Calculated properties

When Ag2CrGaO4 (C2/m) is calculated with PBEsol, the volume per atom is 11.8 Å³ per atom.
When ordered TiBr2.5I0.5 (Amm2) is calculated with HSE06+D3, the volume per atom is 31.4 Å³ per atom.
When Pb2Zn3S4Se (R3m) is calculated with PET-MAD-S 1.6 (machine-learned potential), the volume per atom is 25.3 Å³ per atom.
When Ga2Al3P5 (Cm) (+0.75% uniaxial strain along [100]) is calculated with GFN1-xTB (tight binding), the volume per atom is 21.9 Å³ per atom.
In the lab, BaTiO3 (Pm-3m) shows a volume of 12.89 Å³/atom (diffraction). When cubic BaTiO3 (Pm-3m) is calculated with HSE06, the volume per atom is 12.6 Å³ per atom.
We ran r²SCAN on CeNi2P2 (I4/mmm) and found that its volume per atom is 14.4 Å³ per atom.
When Cd5S4Se (I4/m) is calculated with MACE-MPA-0 (machine-learned potential), the volume per atom is 21.4 Å³ per atom.
We ran r²SCAN on HfV5Cr2 (I4/mmm) and found that its volume per atom is 13.7 Å³ per atom.
When B3AlP3As (Pmm2) is calculated with GFN1-xTB (tight binding), the volume per atom is 14.3 Å³ per atom.
When Cu2SrSe2 (P-3m1) is calculated with HSE06, the volume per atom is 21.5 Å³ per atom.
We ran SevenNet-l3i5 (machine-learned potential) on Au2Se (Cmcm) and found that its volume per atom is 24.8 Å³ per atom.
We ran SevenNet-0 (machine-learned potential) on PbBiAsO5 (P-1) and found that its volume per atom is 17.3 Å³ per atom.